DFT results

[GGA-PBE] tetragonal ordered Mo0.5W0.5O3 (P4mm), -3.6% uniaxial strain along [110], other dimensions held (remark: doubtful: the cells may differ in a second way, such as a distortion that only some of them made, so their differences needn't come from the stated change): directional harmonic mean hole mass ⟨1/m_h*⟩⁻¹ = 3.583 m₀
[GGA-PBE] orthorhombic ordered In0.2Ga0.8N (Imm2): calculated band gap E_g = 0.84 eV [observed: In0.2Ga0.8N (alloy, P63mc): band gap 2.66 eV (film, 45 nm, band-edge photoluminescence peak)]
[GGA-PBE] hexagonal Cr6ScGe6 (P6/mmm): cell length a = 5.056 Å, c-axis length = 8.276 Å [observed: a = 5.102, c = 8.229 Å (HfFe6Ge6 type)]
[GFN1-xTB (tight binding)] wurtzite InP (P63mc): shear modulus (VRH average) = 25.51 GPa, isotropic Young's modulus in the Voigt–Reuss–Hill (VRH) scheme = 68.01 GPa, elastic modulus C11 = 103.5 GPa, elastic modulus C12 = 52.01 GPa, elastic modulus C13 = 43.25 GPa, elastic modulus C33 = 126.8 GPa [observed: InP (F-43m): shear modulus 33 GPa, Young's modulus 89 GPa]